As measured, FePd3 (Pm-3m) has a formation enthalpy of -63.99 kJ/mol (high-temperature direct synthesis calorimetry). Within r²SCAN, L12 FePd3 is found to have a ΔHf of -0.16 eV/atom.
Within r²SCAN, IrSb2 in P21/c, #14 is found to have a ΔHf of -0.43 eV/atom.
Li2RhH3 in Immm, #71 was studied in r²SCAN, where its ΔHf equals -0.43 eV/atom.
Within PBE, K4LiBi2 in R-3m, #166 is found to have a ΔHf of -0.36 eV/atom.
In experiments on NiS2 (Pa-3), the formation enthalpy is -34 kcal/mol, or -0.491 eV/atom (298 K). Within r²SCAN, NiS2 in P-4m2, #115 is found to have a ΔHf of 0.10 eV/atom.
YMgAl in F-43m, #216 was studied in PBEsol, where its ΔHf equals -0.09 eV/atom.
Ca2Po5Te in P4/mmm, #123 was studied in r²SCAN, where its ΔHf equals -0.77 eV/atom.
PbTeO3 in P21/c, #14 was studied in r2SCAN+rVV10, where its ΔHf equals -1.22 eV/atom.
Within r²SCAN, Y2IO6Cl in P21212, #18 is found to have a ΔHf of -2.13 eV/atom.
Within r²SCAN, CaYSn6 in Fm-3m, #225 is found to have a ΔHf of -0.39 eV/atom.
SrAuSn3 in P4/nmm, #129 was studied in PBEsol, where its ΔHf equals -0.43 eV/atom.
Within rev-vdW-DF2, HfOS in P213, #198 is found to have a ΔHf of -2.68 eV/atom.
Experimentally, CaTaN2 (R-3m) has a formation enthalpy of -643.7 kJ/mol, or -1.668 eV/atom (powder, high-temperature oxide melt drop solution calorimetry). Within r²SCAN, CaTaN2 in P63/mmc is found to have a ΔHf of -1.42 eV/atom.
Within r2SCAN+rVV10, Cs2Li3I5 in C2/m, #12 is found to have a ΔHf of -1.54 eV/atom.
KZnScTe3 in Cmmm was studied in r²SCAN, where its ΔHf equals -1.15 eV/atom.
Within vdW-DF-cx, BaPb2Cl6 in P31m is found to have a ΔHf of -1.79 eV/atom.
Within r²SCAN, Li2ThN2 in P-3 is found to have a ΔHf of -1.21 eV/atom.
Within r2SCAN+rVV10, LuYBr3Cl3 in R3 is found to have a ΔHf of -2.37 eV/atom.
BaAs2 in P21/c, #14 was studied in r2SCAN+rVV10, where its ΔHf equals -0.99 eV/atom.
Zr(OH)2F2·5H2O in P-1, #2 was studied in r2SCAN+rVV10, where its ΔHf equals -1.59 eV/atom.
Within HSE06, InSnSbO6 in P312, #149 is found to have a ΔHf of -1.53 eV/atom.
Within r2SCAN+D4, CdSb2Br2 in P-3m1 is found to have a ΔHf of -0.60 eV/atom.
Within r²SCAN, HfTi2ZnB4 in Pmmm, #47 is found to have a ΔHf of -0.86 eV/atom.
Within vdW-DF-cx, BiClF2 in R3m, #160 is found to have a ΔHf of -1.98 eV/atom.